Li4Mg2PbSn (space group R-3m) was studied in DFT-PBE, where its electronic density of states near the Fermi level (within about 0.4 eV) equals 0.227 states/eV per atom.

A thin (110)-oriented layer of magnesium oxide MgO (about 7 Å thick, with Ni for the outermost Mg) was studied in DFT-PBEsol, where its magnetic moment equals 0.40 μB/atom.

A neutral Zn vacancy (V_Zn) in sphalerite ZnTe (32-atom cell) was studied in DFT (r2SCAN) (remark: doubtful: the moment doesn't fit the electron count, so bands are partly filled on this k-mesh), where its cell spin magnetic moment equals 0.889 Bohr magnetons and its max. atomic spin moment m_s equals 0.060 Bohr magnetons.

In the lab, TiSi (orthorhombic, Pnma) shows a density of 4.34 g/cm³ (printed as specific gravity). Within DFT-PBEsol, TiSi (space group Cmmm) is found to have a lattice parameter a of 3.612 angstrom, a b of 4.141 angstrom, a length of lattice vector c of 3.791 angstrom, a density of 4.449 g/cm3, an average distance from each atom to its closest neighbor of 2.618 angstrom and a min. internuclear distance of 2.618 angstrom.

Experiment gives CaSnO3 (R-3) a volume of 13.29 Å³/atom (diffraction). the calcium tin oxide CaSnO₃ (space group R3̄) was studied in DFT-PBEsol, where its mean atomic volume equals 13.3 Å^3/atom.

Within DFT-PBE, a (100) slab of gallium scandium oxide GaScO₃ (space group C2/m) (19.0 Å film) is found to have an electron affinity χ of 3.04 eV.

The (010) surface of In3GaAs4 (space group Cm) (10.6 Å film) was studied in vdW-DF-cx (remark: doubtful: it includes the strain energy of another functional's geometry), where its E_surf equals 0.64 J m-2.

Within DFT-PBEsol, a thin (001)-oriented layer of magnesium manganese germanide MgMnGe (about 13 Å thick, with Ga for the outermost Mg) is found to have a max. atomic spin moment m_s of 2.189 Bohr magnetons.

A neutral N vacancy (V_N) (next to 4 Si) in GeSi₅N₈ (space group R3̄m) (28-atom cell) was studied in DFT-PBEsol (remark: doubtful: the moment doesn't fit the electron count, so bands are partly filled on this k-mesh), where its cell spin magnetic moment equals 0.618 Bohr magnetons and its max. atomic spin moment m_s equals 0.107 Bohr magnetons.

Within PBE+D4, a (112̄0) slab of intermetallic Li₂Zn (space group R3m) (8.5 Å film) is found to have an E_surf of 0.56 J m-2.

Within DFT-PBE, a (0001) slab of β-Ge₃N₄ (7.8 Å film) is found to have an average distance from each atom to its closest neighbor of 1.812 angstrom, a vertical distance between the film's topmost and bottommost nuclei of 6.899 angstrom and a min. internuclear distance of 1.740 angstrom.

Within DFT (LDA), a (001) slab of iron boride FeB (space group Pnma) (3.9 Å film) (remark: doubtful) is found to have an electronic density of states near the Fermi level (within about 0.2 eV) of 0.557 states/eV per atom.

As measured, CuSe2 (Pnnm) has a formation enthalpy of -43.1 kJ/mol, or -0.149 eV per atom (at 298 K, by calorimetry). krutaite (CuSe₂) was studied in PET-OMat-S (machine-learned potential), where its formation energy equals -0.08 eV per atom.

A neutral Se antisite on the Sb site (Se_Sb) (next to 1 Se and 5 Te) in a sheet of BiSb₃Se₃Te₃ (20-atom cell, from the pure elements) was studied in DFT-PBEsol, where its E_f equals 1.16 eV.

A N atom occupying an O lattice site (N_O) in romarchite (SnO) (1 in 16) was studied in SevenNet-l3i5 (machine-learned potential) (remark: doubtful: it includes the strain energy of another functional's geometry), where its substitution energy E_sub equals 3.41 eV.

Within DFT (r2SCAN), ScGaYAlN₄ (space group Pm) is found to have a density of 4.478 g/cm3, an average distance from each atom to its closest neighbor of 1.972 angstrom, a lattice parameter a of 5.135 angstrom, a b of 3.402 angstrom, a length of lattice vector c of 6.084 angstrom and a cell angle beta (conventional cell) of 90.02 °.